| Formula | Space group | Case | Method | Theoretical electronic band gap [eV] | lab value |
|---|---|---|---|---|---|
| W3Zn2CdAl6 | Fmmm, #69 | - | r²SCAN | 0.0 | - |
| Ca2PdCuP2 | P-6m2, #187 | - | GGA-PBEsol | 0.0 | - |
| cobalt monosilicide (CoSi) | C2/m, #12 | - | HSE | 0.0 | - |
| ordered Ga0.25Al0.75N | P-43m, #215 | at 5 GPa | DD-RSH-CAM | 5.5 | Ga0.25Al0.75N (alloy, wurtzite, P63mc): band gap 5.25 eV (film, 300 K, deep-UV photoluminescence) |
| CrIn4 | Im-3m | - | HISS | 0.0 | - |
| TaAlB4 | P6/mmm | - | HSE | 0.0 | - |
| TiNiPd2 | P4/mmm | at 9 GPa | r²SCAN | 0.0 | - |
| KY2F7 | Cmmm, #65 | - | HSE | 8.7 | - |